DFT results

Within GGA-PBE, NiCu (Pm-3m) is found to have a mean Fermi speed of 2.122 10⁵ m/s, a maximum site-projected spin moment of 0.176 μ_B and a total energy with respect to the P-6m2 structure of 58.44 meV atom⁻¹. Within HSE, trigonal barium hafnium sulfide (BaHfS3) (P3m1, no. 156) is found to have a computed lowest direct band-gap energy E_dir of 2.529 eV. rhombohedral TiTaSi2 (R-3m, no. 166) was studied in GGA-PBE, where its lowest zone-centre optic mode frequency (negative when imaginary) equals 159.8 1/cm. orthorhombic ordered Zr0.5Ti0.5VO4 (C222, no. 21) was studied in GGA-PBEsol, where its magnetic moment equals 0.2 μB per atom. Within PET-OMAD-S (machine-learned potential), tetragonal ordered GaAs0.8Sb0.2 (I-4m2, no. 119) (remark: without LO-TO splitting) is found to have a highest Γ-point phonon frequency of 260 1/cm. An ultrathin sheet of As2SeS2 (under an in-plane biaxial strain of -2%) was studied in GGA-PBE, where its nearest-neighbor distance averaged over all atoms equals 2.314 Å, its thickness between the outermost atoms equals 2.942 Å, its minimum first-shell distance around S equals 2.278 Å and its d_max from S to its first coordination shell equals 2.303 Å. monoclinic ordered Hf0.75Zr0.25S1.5Se0.5 (Pm, no. 6) was studied in r²SCAN+rVV10, where its effective mass of electrons equals 0.51 m_e. Gd2GaAlO6 (C2/m) was studied in GGA-PBEsol, where its crystallographic density D_x equals 7.286 g/cm^3, its nearest-neighbor distance averaged over all atoms equals 1.998 Å, its unit cell dimension a equals 11.57 Å, its b equals 3.215 Å, its lattice parameter c equals 6.219 Å and its lattice parameter β (conventional cell) equals 92.51 °. Within GGA-PBE, wurtzite indium(III) antimonide is found to have a unit cell dimension a of 4.681 Å, a lattice parameter c of 7.703 Å, a crystallographic density D_x of 5.375 g/cm^3, a nearest-neighbor distance averaged over all atoms of 2.871 Å, a minimum first-shell distance around Sb of 2.871 Å and a d_max from Sb to its first coordination shell of 2.881 Å. When InSb (P63mc) is measured, a = 4.571, c = 7.522 Å (nanostructure, X-ray diffraction). When InSb (zincblende, F-43m) is measured, the density is 5780 kg/m³ (298 K). Within PBE+D3(BJ), WMo2ReS8 (Imm2) (+0.8% biaxial strain in the (010) plane) is found to have a unit cell dimension a of 3.165 Å, a b of 24.02 Å, a lattice parameter c of 5.488 Å, a crystallographic density D_x of 6.513 g/cm^3, a nearest-neighbor distance averaged over all atoms of 2.398 Å and a minimum first-shell distance around Mo of 2.403 Å. InAlN2 (R3m) (+1.6% uniaxial strain along [0001]) was studied in revTPSS, where its V/N equals 13 Å^3/atom. monoclinic MgZnSiSe4 (C2/m, no. 12) was studied in GGA-PBE (remark: doubtful: the gap is so narrow that the bands may be inverted), where its m_h* (harmonic average over directions) equals 0.577 m_e. MnFe2Pd4Ni5 (P4mm) (-3.6% biaxial strain in the (110) plane) was studied in GGA-PBEsol, where its density of states within about 0.4 eV of the Fermi energy equals 0.859 states/eV per atom, its spin polarization ratio near the Fermi energy equals -38.05 %, its maximum site-projected spin moment equals 3.432 μ_B and its average of the two in-plane principal stresses (tension taken as positive) equals -13.80 GPa. rhombohedral ordered AlP0.5As0.5 (R3m, no. 160) (under biaxial strain of +2.4% in the (0001) plane) was studied in PET-MAD-S 1.6 (machine-learned potential) (remark: without LO-TO splitting), where its highest Γ-point phonon frequency equals 406 1/cm. monoclinic MnFe3 (C2/m, no. 12) (under 2 GPa pressure) was studied in DFT-LDA (remark: doubtful), where its V/N equals 10 Å^3/atom. Within PET-OMAD-S (machine-learned potential), rhombohedral In2PCl (R-3m, no. 166) is found to have an E_form of -0.3 eV atom⁻¹. infinite-layer CaCuO2 was studied in GGA-PBEsol, where its E_form equals -1.9 eV atom⁻¹. triclinic Y6CoBr10 (P-1, no. 2) (uniaxial strain ∥ [100]: -3%) was studied in GGA-PBEsol (remark: doubtful: the cells may differ in a second way, such as a distortion that only some of them made, so their differences needn't come from the stated change), where its average strain perpendicular to the loading direction equals 0.691 %. A sheet of NiO was studied in GGA-PBEsol, where its density of states within about 0.4 eV of the Fermi energy equals 0.885 states/eV per atom, its spin polarization ratio near the Fermi energy equals -40.98 %, its mean in-plane stiffness (2D Young's modulus) equals 102.2 N/m and its maximum site-projected spin moment equals 0.851 μ_B. hexagonal tantalum disilicide was studied in GGA-PBE, where its density of states within about 0.2 eV of the Fermi energy equals 0.365 states/eV per atom, its Voigt–Reuss–Hill shear modulus equals 143.4 GPa, its VRH-averaged elastic modulus E equals 341.8 GPa, its elastic stiffness coefficient c11 equals 357.1 GPa, its elastic stiffness coefficient c12 equals 76.57 GPa and its elastic stiffness coefficient c13 equals 86.84 GPa. Experiment gives it a shear modulus of 151 GPa (295 K, resonant ultrasound spectroscopy), a Young's modulus of 337 GPa (293 K), a C11 of 375.3 GPa (resonant ultrasound spectroscopy), a C12 of 78.4 GPa (resonant ultrasound spectroscopy) and a C13 of 90.1 GPa (resonant ultrasound spectroscopy). hexagonal Sc2AlSb3 (P-6m2, no. 187) was studied in optB88-vdW, where its E_form equals -0.6 eV atom⁻¹. Within DFT-LDA, tetragonal Ag6InSn (P4/mmm, no. 123) (under biaxial strain of +3% in the (001) plane) is found to have a unit cell dimension a of 5.960 Å, a lattice parameter c of 3.947 Å, a crystallographic density D_x of 10.43 g/cm^3, a nearest-neighbor distance averaged over all atoms of 2.880 Å, a minimum first-shell distance around Sn of 2.902 Å and a d_max from Sn to its first coordination shell of 2.980 Å. Within vdW-DF, tetragonal In5AlP6 (P-4m2, no. 115) (under 6 GPa pressure) (remark: doubtful: the result may owe much to the strain of another method's geometry) is found to have an effective mass of electrons of 0.34 m_e. Within DFT-LDA, a sheet of TiS2 is found to have an E_form of -1.4 eV atom⁻¹. Within GGA-PBEsol, hexagonal HfVNi6 (P-6m2, no. 187) is found to have a crystallographic density D_x of 10.41 g/cm^3, a nearest-neighbor distance averaged over all atoms of 2.481 Å, a unit cell dimension a of 5.067 Å, a lattice parameter c of 4.173 Å and a mean distance between the vanadium site and the 12 closest atoms of 2.542 Å. Within PBE+D3(BJ), monoclinic indium monosulfide (InS) (C2/m, no. 12) is found to have a V/N of 23 Å^3/atom. In the lab, InS (Pnnm) shows a volume of 23.29 Å³/atom (diffraction). trigonal ordered Hg0.5Cd0.5Se (P3m1, no. 156) (under 2 GPa pressure) was studied in MACE-MPA-0 (machine-learned potential) (remark: without LO-TO splitting), where its highest Γ-point phonon frequency equals 172 1/cm. orthorhombic Ba3ZrTi2O9 (Pmm2, no. 25) (uniaxial strain ∥ [001]: -1%) was studied in GGA-PBEsol (remark: doubtful), where its m_h* (harmonic average over directions) equals 1.267 m_e. Within Stillinger-Weber (force field), trigonal ordered ZnS0.5Se0.5 (P3m1, no. 156) (under biaxial strain of +1.5% in the (0001) plane) is found to have an elastic strain energy of 3.971 meV atom⁻¹ and an average of the two in-plane principal stresses (tension taken as positive) of 1.974 GPa. orthorhombic Nb2S5 (Pmm2, no. 25) was studied in revTPSS, where its density of states within about 0.4 eV of the Fermi energy equals 0.361 states/eV per atom. Within PBE+D3(BJ), hexagonal SnMoSe4 (P-6m2, no. 187) is found to have a density of states within about 0.2 eV of the Fermi energy of 0.298 states/eV per atom. Within rev-vdW-DF2, monoclinic ordered GeS0.25Se0.75 (Pm, no. 6) (under biaxial strain of +1% in the (001) plane) is found to have an effective mass of electrons of 0.25 m_e.